Simulation summary

ordered Hf$_{0.5}$Zr$_{0.5}$O$_{2}$(100) slab (space group #119), 8.0 Å film | HSE06@PBE | calculated band gap: 5.91 eV
Al2NP (space group P3m1) | HSE06 | calculated band gap: 0.26 eV
SnSi$_{5}$(010) slab (space group #44), 17.8 Å film, hydrogen-capped | HSE06@PBE | calculated band gap: 1.13 eV
Fe$_{2}$AsI(11-20) slab (space group #187), 3.7 Å film | PBEsol | calculated band gap: 0.00 eV
wurtzite BN(11-20) slab, 5.1 Å film | HSE06@PBE | calculated band gap: 5.43 eV; vs experiment: bulk BN (hexagonal, P63/mmc): band gap = 6.4 eV (approximate)
β-Si3N4 (space group P63/m) | PBE | calculated band gap: 4.31 eV; vs experiment: Si3N4 (amorphous): band gap = 5.0 eV (approximate value)
MoO$_{3}$-II (space group #11) | HSEsol | calculated band gap: 2.96 eV; vs experiment: MoO3 (orthorhombic alpha-MoO3, Pnma): band gap = 3.2 eV
zinc-blende SiGe (space group F-43m) | MS2 | calculated band gap: 0.95 eV; vs experiment: Si0.5Ge0.5 (alloy, amorphous): optical gap = 1.43 eV (film, hydrogenated a-Si,Ge:H, about 50 at.% Ge, magnetron sputtered, Tauc plot)
chalcopyrite-type ZnSnSb$_{2}$(110) slab, 8.9 Å film | PBEsol (remark: doubtful: the gap is so narrow that the bands may be crossed or inverted) | calculated band gap: 0.03 eV; vs experiment: bulk ZnSnSb2 (chalcopyrite, I-42d): band gap = 0.4 eV
ordered Cd$_{0.6}$Hg$_{0.4}$S$_{0.8}$Se$_{0.2}$(11-20) slab (space group #160), 8.5 Å film | PBE0 | calculated band gap: 2.65 eV
ordered In$_{0.4}$Ga$_{0.2}$Al$_{0.4}$As(010) slab (space group #8), 8.3 Å film | LDA | calculated band gap: 1.06 eV
Mg$_{4}$H$_{2}$O$_{5}$ (space group #164) | HSE06@PBE | calculated band gap: 6.24 eV